Calculated properties

| compound | symmetry | case | measured | theory | remark | result |
|---|---|---|---|---|---|---|
| CrMn2I6 | C2/m | - | - | HSE03 | - | largest spin moment on one atom 4.540 μB |
| Ba2LaRuO6 | R-3 | +1.6% uniaxial strain along [1-100], other dimensions held | unstrained Ba2LaRuO6 (P-1): ordered moment 1.96 μB (powder, for Ru, neutron diffraction) | TASK | - | largest spin moment on one atom 2.184 μB |
| PtCoGeSi | P4mm | constrained to the PtTiGeSi lattice | - | hybrid DFT (HSE06) | - | largest spin moment on one atom 1.607 μB; Poisson's ratio (Hill average) 0.328; longitudinal speed of sound in a polycrystal 3.491 km/s; transverse speed of sound in a polycrystal 1.765 km/s; elastic Debye temperature 237.9 K |
| CaFeSb2O6 | R3 | - | - | DFT (r2SCAN) | doubtful: the cell isn't fully relaxed | largest spin moment on one atom 3.728 μB |